We ran revPBE on CsNO$_3$ (space group P3$_1$) (remark: it relaxed far from the starting structure) and found that its enthalpy of formation is -0.88 eV atom⁻¹. Experiment gives it a formation enthalpy of -121.14 kcal/mol (298 K).

When Ir3Ge7-type Mo$_3$Sb$_7$ is calculated with vdW-DF3-opt2, the sound velocity, longitudinal is 4.67 km/s, the shear-wave speed is 2.54 km/s and the T$_{Debye}$ is 299 K. Experimentally, it has a Debye temperature of 283 K (polycrystal, calorimetric, relaxation calorimetry).